Ge2 La1 Mn2 (space group I4/mmm, tetragonal) / DFT (r2SCAN) / largest atomic moment 3.72 μB / magnetisation 0.00 T / size of the spin polarisation at Fermi level 0.00 % / lead of parallel spins over the best other order -113 meV per magnetic atom [lab value: ordered moment = 3 μB (for Mn, 2 K, neutron diffraction), saturation moment per atom = 0.62 μB (single crystal, 0 K, magnetization)]
C5 Ca1 Mg2 Mn2 N10 (space group P-1, triclinic) / r2SCAN+rVV10 / largest atomic moment 4.18 μB / magnetisation 0.00 T / lead of parallel spins over the best other order -34 meV per magnetic atom
Mg4 Ni1 O5 (space group Fdd2, orthorhombic) / r2SCAN+U / largest atomic moment 1.66 μB / magnetisation 0.00 T / lead of parallel spins over the best other order -23 meV per magnetic atom
Co1 Ni9 (space group Cmc21, orthorhombic) / DFT (r2SCAN) / largest atomic moment 2.05 μB / magnetisation 0.94 T / size of the spin polarisation at Fermi level 74 % / lead of parallel spins over the best other order 25 meV per magnetic atom [lab value: Co0.1Ni0.9 (alloy, fcc, Fm-3m): saturation moment per atom = 0.712 μB (298 K)]
As1 Co4 Ge3 (space group Pmn21, orthorhombic) / DFT (r2SCAN) / largest atomic moment 0.95 μB / magnetisation 0.00 T / size of the spin polarisation at Fermi level 0.00 % / lead of parallel spins over the best other order -15 meV per magnetic atom
Sr2Ca2Ni13 (space group R-3m) / DFT (r2SCAN) (remark: the magnetic order is undecided) / largest atomic moment 0.58 μB / magnetisation 0.00 T / size of the spin polarisation at Fermi level 0.00 % / lead of parallel spins over the best other order 0.0 meV per magnetic atom
Mo1 O6 Si2 (space group C2/c, monoclinic) / r2SCAN+U / largest atomic moment 1.09 μB / magnetisation 0.21 T / lead of parallel spins over the best other order 1 meV per magnetic atom
Cu1 O6 V2 (space group P21/c, monoclinic) / r2SCAN+U / largest atomic moment 0.66 μB / magnetisation 0.00 T / lead of parallel spins over the best other order -1 meV per magnetic atom [lab value: Cu1 O6 V2 (triclinic, P-1): ordered moment = 0.7 μB (for Cu, 0 K, powder neutron diffraction with NMR extrapolation)]